First-principles data

BrCdS₂Sb in C2/m by DFT (r2SCAN) -> lattice parameter along the a axis 13.07 Å, b lattice parameter 3.942 Å, c 9.818 Å, angle between the a and c axes of the conventional cell 91.62 deg [measured: a = 12.938 Å (293.15 K, X-ray diffraction, on the paper's own axes)]
ordered Ge₀.₆₂₅Si₀.₃₇₅ in R3m, Al_Si center (site 1 of 3), 1 in 12 by DFT (PBEsol) -> lattice parameter along the a axis 3.956 Å, c 38.88 Å, average distance from the impurity site to the 4 nearest atoms 2.443 Å, volumetric strain based on volume per atom 0.705 %
ordered Ti₃Ga₀.₅Al₀.₅C in P4/mmm by DFT (PBEsol) -> lattice parameter along the a axis 4.132 Å, c 8.263 Å
6H-PbI2 in P3m1, Se substituting for I (site 3 of 6), 1 in 24 by r²SCAN+rVV10 -> lattice parameter along the a axis 4.517 Å, c 21.24 Å, average distance from the impurity site to the 3 nearest atoms 2.910 Å, volumetric strain based on volume per atom -1.661 %